DFT-HSE06 run on Rh5Zn (Cmmm) finished: formation energy from the elements = -0.12 eV/atom
DFT-r2SCAN run on AlNiP (P63/mmc) finished: average volume per atom = 13.5 A^3/atom
DFT-PBEsol run on CdTe (P42/mnm) finished: average volume per atom = 36.1 A^3/atom [lab value: CdTe (F-43m): volume 34.01 Å³/atom (diffraction)]
DFT-HSE06 run on ScInWO6 (P-31c) finished: lattice parameter a = 5.214 angstrom, cell parameter along the c axis = 9.100 angstrom, volumetric mass density = 6.815 g/cm3, average nearest-neighbor distance = 1.961 angstrom
DFT-HSE06 run on Hf2NbCN2 (#139) finished: calculated energy band gap = 0.00 eV
DFT-HSE06 run on Zn9Li (#123) finished: density of states within about 0.2 eV of the Fermi energy = 0.265 states/eV per atom
optB86b-vdW run on MgCd3Te4 (#215) finished: average volume per atom = 34.8 A^3/atom
DFT-r2SCAN run on Y3Pt2CuAl3 (P-62m) finished: density of states within about 0.2 eV of the Fermi energy = 0.574 states/eV per atom
HSE03 run on Rh2MgIn (#123) finished: average volume per atom = 15.6 A^3/atom
r²SCAN+rVV10 run on SnCl2 (#12) finished: wavenumber of the lowest-lying optical phonon at the Brillouin zone centre (negative if imaginary) = -33.89 1/cm
PET-MAD-S 1.6 (machine-learned potential) run on Be2Hg2Se3Te (#160) finished: C44 = 13.21 GPa, polycrystalline Poisson's ratio ν (Hill average) = 0.351, vL (polycrystal) = 3.354 km/s, polycrystalline shear wave velocity = 1.606 km/s, elastic Debye temperature θD = 185.5 K
DFT-PBEsol run on Sr2SiAl7 (#115) (remark: without LO-TO splitting) finished: ω_max(Γ) = 376 1/cm
HISS+SOC run on Ba2ReH7 (#8), (001) biaxial strain, ε = +1.6% finished: calculated energy band gap = 2.66 eV
DFT-PBEsol run on Ga2MoWO8F2 (#115) (remark: doubtful: the cell and its end members may not have kept one structure) finished: E_mix (ref. GaMoO4F and GaWO4F, both P4/nmm) = 0.040 meV per atom
SevenNet-l3i5 (machine-learned potential) run on Cu2ZnGeSeS3 (#8) finished: bulk elastic modulus = 67 GPa
DFT-r2SCAN run on CaRuAs (#187) finished: average volume per atom = 21.3 A^3/atom
DFT-HSE06 run on YAgHfS4 (#74) finished: calculated direct band gap = 1.653 eV
RPA@PBEsol run on VPt (#221) (remark: doubtful: it includes the strain energy of another functional's geometry) finished: formation energy from the elements = -0.29 eV/atom
SOGGA run on FeAs2O (Pmc21), -3.6% uniaxial strain along [100], other dimensions held finished: net magnetic moment μ = 0.00 Bohr magnetons per atom
WC run on Cu7Al (P-6m2) (remark: doubtful: it includes the strain energy of another functional's geometry) finished: formation energy from the elements = -0.10 eV/atom
r²SCAN+SOC run on Li4SnSiS6 (Cm) finished: effective mass of electrons = 0.90 m₀
rVV10 run on Ca3CdF4Cl4 (#6) finished: Voigt–Reuss–Hill shear modulus = 13.28 GPa, VRH Young's modulus = 34.27 GPa, frequency of the highest optical mode at Γ in the computed cell = 356.7 1/cm, E_mix (ref. CdFCl and CaFCl, both R-3m) = -4.902 meV per atom, polycrystalline Poisson's ratio ν (Hill average) = 0.290
DFT-HSE06 run on VW (#227), (111) biaxial strain, ε = +1.5% (remark: without LO-TO splitting) finished: ω_max(Γ) = 300 1/cm
MACE-MPA-0 (machine-learned potential) run on K3Ta2BiO9 (P-3m1) finished: wavenumber of the lowest-lying optical phonon at the Brillouin zone centre (negative if imaginary) = 117.0 1/cm
DFT-PBEsol run on Cu2ZnSiSe2Te2 (#42) finished: formation energy from the elements = -0.24 eV/atom
DFT-HSE06 run on PdCu4In (Cmmm) finished: density of states within about 0.4 eV of the Fermi energy = 0.266 states/eV per atom
DFT-PBEsol run on AlIn3P4 (#215), -2% axial strain in the [111] direction (remark: without LO-TO splitting) finished: ω_max(Γ) = 407 1/cm
GAM run on Hf4AuZn (#65) finished: density of states within about 0.2 eV of the Fermi energy = 0.563 states/eV per atom
DFT (LDA) run on Mn2Pt3 (#139) (remark: not the ground state; doubtful: it relaxed to a cell whose proportions differ from the given one's by over 8%) finished: net magnetic moment μ = 0.75 Bohr magnetons per atom
DFT-PBEsol run on Zn2LaPtGa (I4mm) finished: wavenumber of the lowest-lying optical phonon at the Brillouin zone centre (negative if imaginary) = 56.02 1/cm
DFT-HSE06 run on cubic Laves phase NbCr2, -2.4% axial strain in the [110] direction finished: wavenumber of the lowest-lying optical phonon at the Brillouin zone centre (negative if imaginary) = 196.4 1/cm
r²SCAN+rVV10 run on AlGeTe3 (P-31m) finished: lattice parameter a = 6.934 angstrom, cell parameter along the c axis = 7.170 angstrom, volumetric mass density = 5.366 g/cm3, average nearest-neighbor distance = 2.591 angstrom